Calculated properties

Co₂BaAs₂ [I4/mmm], (101) face, film 3.7 angstroms in thickness by r²SCAN -> computed bandgap energy 0.0 eV; vs expt.: bulk Co2BaAs2 (I4/mmm): band gap 0 eV (a metal, no gap)
ordered Hf₀.₂₅Zr₀.₅Ti₀.₂₅O₂ [Cmmm], (010) face, film 6.8 angstroms in thickness by r²SCAN -> computed bandgap energy 3.9 eV
ordered Si₀.₇₅Ge₀.₂₅ [C2] by HSE06@PBE -> computed bandgap energy 1.6 eV
ordered W₀.₅Mo₀.₅O₃ [Pm], sheet, 2 layers thick by HSE06@PBE -> computed bandgap energy 2.2 eV